Crystal & Symmetry & System & Method & Remark & Result & measured \\
\hline
monoclinic Sc5NSe5 & C2/m & (101) facet & r2SCAN & on (101), N next to Sc, H to N and Sc & dissociation barrier of adsorbed NH3 (r2SCAN) 0.92 eV; NH3 dissociation TS energy (r2SCAN) -0.24 eV & - \\
orthorhombic RhPdBi6 & Pmmn & (100) facet & r2SCAN & - & specific surface energy 0.5 J/m² & - \\
hexagonal HgZr4N3 & P63/mmc & - & PBEsol & - & modulus of rigidity 97 GPa; E 249 GPa & - \\
trigonal BaSrMg4N4 & P-3m1 & - & HSE06 & - & calculated minimum vertical gap between the valence and conduction bands 2.18 eV; calculated SOC-corrected band gap 1.95 eV & - \\
Na2Hf6N7 & R-3m & - & r²SCAN+rVV10 & - & net spin moment 0.0 Bohr magnetons per atom & - \\
rhombohedral Pd2GaSn3 & R-3m & - & r2SCAN & - & formation energy per atom -0.4 eV atom⁻¹ & - \\
PtMo2N3 & P-6m2 & - & r2SCAN & - & net spin moment 0.0 Bohr magnetons per atom & - \\
rhombohedral GaAlO2 & R-3m & neutral Vac_O defect, O-rich & r2SCAN & - & ΔEf 5.8 eV & - \\
rhombohedral CuNiO2 & R-3m & - & r2SCAN & - & incompressibility 171 GPa & - \\
orthorhombic cesium strontium bromide & Pnma & (001) facet & r2SCAN & - & specific surface energy 0.2 J/m² & - \\
monoclinic Na2SnSe2S & C2/m & - & the study of doping limits (r²SCAN, against HSE06's band edges) & - & Fermi-level limit for hole doping, measured upward from the top of the valence band 0.55 eV; n-type Fermi-level limit below EC -0.14 eV; larger of the n-type and p-type doping limits 0.55 eV & - \\
triclinic Hf7OsO16 & P1 & (010) facet & r2SCAN & may be polar & specific surface energy 1.4 J/m² & - \\
magnesium aluminate spinel & - & - & TASK & - & excess of the minimum direct energy gap over Eg (DFT, TASK functional) 0.01 eV & - \\
rhombohedral Cu2TeBr & R3m & - & rev-vdW-DF2 & - & theoretical density 5.74 g cm⁻³; energy relative to competing phases 49 meV per atom; density of states at the Fermi energy 0.49 per eV per atom & - \\
monoclinic iridium & C2/m & - & r2SCAN & - & volume 15 Å^3/atom & Ir (Fm-3m): volume = 14.15 Å³/atom (diffraction) \\
SrLa5ZnW2O13Cl5 & P-1 & - & r²SCAN+rVV10 & - & net spin moment 0.0 Bohr magnetons per atom & - \\
rhombohedral SnGeF6 & R-3 & - & r2SCAN & - & formation energy per atom -2.6 eV atom⁻¹ & - \\
orthorhombic selenium dioxide & P212121 & - & r²SCAN+rVV10 & - & theoretical density 4.02 g cm⁻³; cohesive energy of the solid 3.50 eV atom⁻¹ & SeO2 (downeyite, P42/mbc): density = 4.15 g/cm³ \\
Y2ZnGa2O7 & Pnnm & - & r2SCAN & - & electronic dielectric constant 3.89; lowest zone-center optical phonon frequency 44 1/cm; top of the phonon spectrum at Γ with the LO–TO correction applied 724 1/cm & - \\
calcite-type chromium borate & - & (10-14) facet, slab: large & the study of adsorption in HSE06 (starting from r²SCAN's structures) & - & energy of adsorption of OH from the Heyd–Scuseria–Ernzerhof (HSE06) functional 1.17 eV & - \\
orthorhombic YWB4 & Pbam & - & r2SCAN & - & theoretical density 8.25 g cm⁻³; energy relative to competing phases -44 meV per atom; cohesive energy of the solid 6.78 eV atom⁻¹ & - \\
rhombohedral NdBN2 & R-3c & - & HSE06 & - & Heyd–Scuseria–Ernzerhof (HSE06) bulk modulus B 158 GPa; HSE06 shear modulus G 73 GPa; HSE06 Young's modulus 191 GPa & - \\
Cd14GeSe16 & I-42m & - & r²SCAN+rVV10 & - & formation energy per atom -0.6 eV atom⁻¹ & - \\
orthorhombic LiWMoAl2B2 & Cmcm & - & r2SCAN & - & volume 12 Å^3/atom & - \\
cubic FeNi24Ga7 & Pm-3m & (111) facet & r2SCAN & - & specific surface energy 1.9 J/m² & - \\
rhombohedral BiGe16Te15 & R-3m & (0001) facet & r²SCAN+rVV10 & - & workfunction 4.5 eV & - \\
orthorhombic Gd2TiO5 & - & neutral Vac_Ti defect & r2SCAN & - & total magnetic moment change ΔM upon vacancy formation 2 Bohr magnetons & - \\
hexagonal MgRuO2(OH)2 & P63/m & - & r2SCAN & - & volume 11 Å^3/atom & - \\
tetragonal Mg2ZnCrN4 & I-42m & - & r²SCAN+rVV10 & - & calculated band-gap energy 1.1 eV & - \\
triclinic Gd3Lu4ScH8O8 & P1 & - & HSE06 & - & calculated band-gap energy 4.6 eV & - \\
trigonal KSr2YPtZn3 & P3m1 & - & r²SCAN+rVV10, for its lowest face & - & γs 0.23 J/m²; work function Φ 2.59 eV & - \\
BiTaO3 & Fd-3m & - & r2SCAN & - & modulus of rigidity 45 GPa; E 123 GPa & - \\